Calculated properties

Calculations on GaAlAs2 (P3m1, #156) (fixed GaAlP2 cell) with r2SCAN+SOC yield a hole effective mass m_h* harmonically averaged over directions of 0.263 m_e. Calculations on Ag3Cu3Pt (Cmcm, #63) (-0.5% (100) biaxial strain) with PET-OMat-S (machine-learned potential) yield a cell volume per atom of 15 Å³/atom. With TM, we obtain for NiAu2CuSn2 (Immm, #71) a cell volume per atom of 17 Å³/atom. With r2SCAN+rVV10, we obtain for H4MnAs3NS6 (R3, #146) (+1.5% (0001) biaxial strain) a cell volume per atom of 18 Å³/atom. In experiments on unstrained H4MnAs3NS6 (R3), the volume is 17.63 Å³/atom (93 K, diffraction). With r²SCAN, we obtain for Nb4ZrB6 (Cmmm, #65) a theoretical density of 7.182 g/cm³, a mean nearest-neighbour distance of 2.122 Å, an a-axis lattice constant of 3.169 Å, a lattice parameter b of 22.97 Å, a c lattice constant of 3.351 Å and an average distance from the Zr site to its 12 nearest neighbors of 2.508 Å. With r²SCAN, we obtain for Mg2MnWO6 (P21/c) (no spin) an E − E_FM (FM-initialized reference) of 2430 meV per Mn atom. Calculations on CuHgScTe3 (Cm, #8) with r²SCAN yield a theoretical density of 5.993 g/cm³, a mean nearest-neighbour distance of 2.664 Å, an a-axis lattice constant of 14.80 Å, a lattice parameter b of 4.501 Å, a c lattice constant of 6.371 Å and a cell angle beta (conventional cell) of 115.4 degrees. With PBEsol, we obtain for Mn2Ge (P63/mmc) (no spin) an a-axis lattice constant of 4.115 Å, a c lattice constant of 4.708 Å, a theoretical density of 8.777 g/cm³ and a mean nearest-neighbour distance of 2.354 Å.